Simulation summary

PBEsol predicts that Sc3Cu2Zn3 (space group P-62m, hexagonal) has a near-Fermi-level density of states (DOS, window half-width ≈ 0.2 eV) of 0.847 states/eV per atom.

r²SCAN predicts that Sr2BiTaO6 (space group C2/m, monoclinic) has a me* of 0.50 m_e.

PBEsol predicts that Co2C (space group Pnnm, orthorhombic) (+2.4% uniaxial strain parallel to [100]) has a wavenumber of the lowest-lying optical phonon at the Brillouin zone centre (negative if imaginary) of 137.9 cm^-1.

HSE12 gives alpha-PbO2-type SnO2 (space group Pbcn) (+0.8% biaxial strain in the (001) plane) a calculated bandgap of 3.57 eV. Experiment gives SnO2 (Pbcn) a band gap of 3.74 eV (film, optical transmission).

mBEEF predicts that pyrophanite (MnTiO3) (space group R-3, rhombohedral) has a calculated bandgap of 2.02 eV.

PBEsol gives SrCaAl2Si2O8F2 (space group C2) (remark: doubtful) a directional harmonic mean hole mass ⟨1/mh*⟩⁻¹ of 3.061 m_e.

PBEsol gives PdAu4Sn (space group C2/m, monoclinic) (remark: without LO-TO splitting) an ω_max(Γ) of 151 cm^-1.

PBEsol predicts that KMg2GaO4 (space group I-42m, tetragonal) (remark: without LO-TO splitting) has an ω_max(Γ) of 618 cm^-1.

LDA gives MgLaScCd (space group F-43m, cubic) (-1% uniaxial strain parallel to [100]) a near-Fermi-level density of states (DOS, window half-width ≈ 0.2 eV) of 1.170 states/eV per atom, an average vF of 2.635 10⁵ m/s, an E_strained − E_unstrained of 0.402 meV/atom and a tension-positive uniaxial stress of -0.538 GPa.

vdW-DF-cx gives BaZnO2 (space group Cmcm) (remark: doubtful: it includes the strain energy of another functional's geometry) a formation enthalpy of -2.21 eV/atom.

r2SCAN+SOC predicts that NbWSiC3 (space group P3m1) has a cell volume per atom of 12.4 Å³ per atom.

r2SCAN-L gives Ta3Zr3CN2 (space group P3m1, trigonal) a cell volume per atom of 14.9 Å³ per atom.

MN15-L gives Cs2NaRhF6 (space group Fm-3m) (+4.5% biaxial strain in the (001) plane) a calculated Eg (direct) of 2.684 eV.

HSE06 gives Si7Sn (space group I-42m, tetragonal) a calculated Eg (direct) of 1.188 eV.

r²SCAN predicts that CrB-type HfAl has a formation enthalpy of -0.46 eV/atom. Measurements on it find a formation enthalpy of -79.79 kJ/mol (direct synthesis calorimetry).

HSE06 predicts that Ga3Al2BAs6 (space group P3m1) (+1.6% biaxial strain in the (0001) plane) has a wavenumber of the lowest-lying optical phonon at the Brillouin zone centre (negative if imaginary) of 44.08 cm^-1.

HSE06+D3(BJ) gives Hf2SnPtSe8 (space group P2/m, monoclinic) (-2.4% uniaxial strain parallel to [100]) a cell volume per atom of 23.0 Å³ per atom.

r²SCAN predicts that V2AlC (space group R-3m, rhombohedral) has an electrical resistivity at 300 K of 45.8 uOhm cm. Experiment gives V2AlC (211 MAX phase, P63/mmc) a resistivity of 25 μΩ cm (300 K).

HSE06 gives VW3CN3 (space group P3m1) a cell volume per atom of 9.7 Å³ per atom.

PET-OMAD-S (machine-learned potential) gives BaMoO4 (space group I4_1/amd, tetragonal) an elastic Debye temperature θD of 217.6 K. Measurements on BaMoO4 (I41/a) find a Debye temperature of 295 K (calorimetric, relaxation calorimetry at very low temperatures).

SevenNet-l3i5+D3(BJ) (machine-learned potential) predicts that CdCN2 (space group R-3m, rhombohedral) (+1.6% (11-20) biaxial strain) has an E_strained − E_unstrained of 3.336 meV/atom and an average in-plane normal stress (+ tensile, − compressive) of 2.495 GPa.

PBEsol gives Sr2Bi2O7 (space group Imma) (+1% biaxial strain in the (010) plane, other dimensions held) an E_strained − E_unstrained of 2.397 meV/atom and an average in-plane normal stress (+ tensile, − compressive) of 2.494 GPa.

PBEsol gives HfTi2C (space group Cmmm, orthorhombic) a formation enthalpy of -0.47 eV/atom.

PBEsol predicts that LiYPdSi (space group F-43m) has a cell volume per atom of 16.2 Å³ per atom.

PBEsol predicts that CaY2InS (space group P4/mmm, tetragonal) has an elastic constant C33 of 132.6 GPa, an elastic constant C44 of 23.00 GPa, a Poisson's ratio from the Hill-averaged bulk and shear moduli of 0.240, an isotropic aggregate VP of 4.977 km/s, a polycrystalline shear wave velocity of 2.911 km/s and an elastic Debye temperature θD of 319.6 K.

HSE06 gives In2Al3As4Sb (space group Cm, monoclinic) a formation enthalpy of -0.45 eV/atom.

SevenNet-l3i5 (machine-learned potential) predicts that CrIr5 (space group P-62m, hexagonal) has an elastic constant C44 of 92.64 GPa, a Poisson's ratio from the Hill-averaged bulk and shear moduli of 0.358, an isotropic aggregate VP of 4.839 km/s, a polycrystalline shear wave velocity of 2.275 km/s and an elastic Debye temperature θD of 315.3 K.

MACE-MPA-0 (machine-learned potential) gives BaCuGe3 (space group I4mm, tetragonal) (remark: without LO-TO splitting) an ω_max(Γ) of 169 cm^-1.

PET-OMat-S (machine-learned potential) predicts that AgAuAl2O4 (space group P-6m2, hexagonal) has a VRH shear modulus G of 71.51 GPa, an E_VRH of 187.1 GPa, an elastic constant C11 of 288.1 GPa, an elastic constant C12 of 86.10 GPa, an elastic constant C13 of 71.85 GPa and an elastic constant C33 of 448.0 GPa.

MS-B86bl gives CsYSeTe (space group R3m, rhombohedral) a calculated Eg (direct) of 2.564 eV.

PBEsol gives Na2LiPO4 (space group I-42m) an elastic Debye temperature θD of 425.2 K.

PET-OMat-S (machine-learned potential) predicts that HfScIn (space group P4/nmm, tetragonal) has a formation enthalpy of -0.20 eV/atom.